Simulation summary

WVMoCr (P4mm) | DFT-HSE06 | calculated VBM–CBM gap: 0.0 eV
CdAt2 (R-3m) | r2SCAN+SOC | reciprocal of the direction-averaged inverse hole effective mass: 0.412 m0
SrCa2Te3 (Immm) | DFT-r2SCAN | direction-averaged optical dielectric constant: 5.691 | direction-averaged n(0): 2.386
Ag2ZnGeSe4 (I-4) | rMS-RPBEl | mean atomic volume: 25 Å3/atom
Zr2Sn3S4Se6 (P3m1) | HSE06+D3(BJ) | calculated VBM–CBM gap: 0.9 eV
W5GeSi4 (P4/mmm) | PET-MAD-S 1.6 (machine-learned potential) | formation energy per atom: 0.1 eV atom⁻¹
Rb2KPdF6 (I4/m) | PET-MAD-S 1.6 (machine-learned potential) | K_0: 39 GPa
W3TiSi8 (P4/mmm) | DFT-r2SCAN | electrical resistivity at 300 K: 21 μΩ·cm
defect chalcopyrite CdAl2Se4 (I-4) | DFT-HSE06 | calculated VBM–CBM gap: 3.1 eV [expt.: band gap = 3.08 eV (13 K, optical energy gap)]
YZrLi2 (Fm-3m) | DFT-PBEsol | single-crystal elastic constant C44: 36.91 GPa | free-carrier plasma energy averaged over all directions: 3.617 eV | ρ × λ (directional average): 11.69 10⁻¹⁶ Ω m² | Poisson's ratio (Hill): 0.287 | polycrystalline P-wave velocity: 4.364 km s⁻¹ | transverse wave speed c_T in a polycrystalline solid: 2.385 km s⁻¹
GaAl3As3Sb (P3m1), -1.2% biaxial strain parallel to (0001) | DFT-r2SCAN | minimum optical phonon frequency ω_min at the Γ point (imaginary modes negative): 47.14 cm^-1
BaCaAg2P2 (P-3m1) | M05 | calculated VBM–CBM gap: 1.3 eV
1T-TaTe2 (P-3m1) | DFT (LDA) | density of states within about 0.4 eV of the Fermi energy: 0.564 states/eV per atom
MnCoPtAl (F-43m) | MS0 | mean atomic volume: 13 Å3/atom
ZrGe3Si2N8 (R-3m) | GLLB-SC | electron effective mass: 0.36 m0
Zr4Pt2CN (P-3m1) | PET-OMat-S (machine-learned potential) | mean atomic volume: 16 Å3/atom
Nb4CN (P-3m1) | BEEF-vdW (remark: without LO-TO splitting) | highest-frequency Γ mode without LO–TO splitting: 608 cm^-1
InAlZn2 (P4/mmm) | BEEF-vdW | K_0: 46 GPa
BaMg2SeS2 (Immm), ε_[001] = +3%, uniaxial | PET-OMat-S+D3(BJ) (machine-learned potential) | mean atomic volume: 24 Å3/atom
CsYIn2Br5Cl (P1) | DFT-HSE06 | polycrystalline P-wave velocity: 1.938 km s⁻¹ | transverse wave speed c_T in a polycrystalline solid: 0.687 km s⁻¹ | elastic Debye temperature θ_D: 66.93 K
Pd3Pt5B4 (Cm) | r2SCAN+SOC | density of states within about 0.4 eV of the Fermi energy: 0.260 states/eV per atom | ΔH_mix relative to Pd2B (Pnnm) and Pt2B (Pnnm): -25.80 meV atom⁻¹
LaAl4AgS8 (R3m) | PET-OMat-S (machine-learned potential) | mean atomic volume: 21 Å3/atom
HfTaTi2N4 (Cmmm) | DFT-PBEsol | elastic Debye temperature θ_D: 641.0 K
Sc4Zn3AgSn4 (Imm2) | DFT-PBEsol | minimum optical phonon frequency ω_min at the Γ point (imaginary modes negative): -62.63 cm^-1
hexagonal FeGe, ε_[1-100] = -3.6%, uniaxial | HSEsol | net magnetization: 1.3 Bohr magnetons per atom [expt.: unstrained FeGe (cubic B20, P213): saturation moment per atom = 0.5 μB]
K2PtS2 (Immm), +3% biaxial strain in (010), no Poisson relaxation | DFT-r2SCAN (remark: without LO-TO splitting) | highest-frequency Γ mode without LO–TO splitting: 339 cm^-1
HfSi (Cmcm) | DFT-PBEsol | mean atomic volume: 17 Å3/atom [expt.: HfSi (Pnma): volume = 16.97 Å³/atom (diffraction)]
CdAs2 (I4122), at a pressure of 1.5 GPa | DFT-PBEsol | relative volume change: -3.108 %
SnHgZn3S3Te2 (Cm) | DFT-PBEsol | minimum optical phonon frequency ω_min at the Γ point (imaginary modes negative): 18.48 cm^-1
AgCuZnSiSe4 (I-4) | PET-OMat-S (machine-learned potential) | K_0: 56 GPa
AuInTe4 (C2/m), +1.5% biaxial strain parallel to (001) | DFT (LDA) | density of states within about 0.2 eV of the Fermi energy: 0.554 states/eV per atom
Na2Li4AsSb (Pmm2) | DFT-PBEsol | mean atomic volume: 20 Å3/atom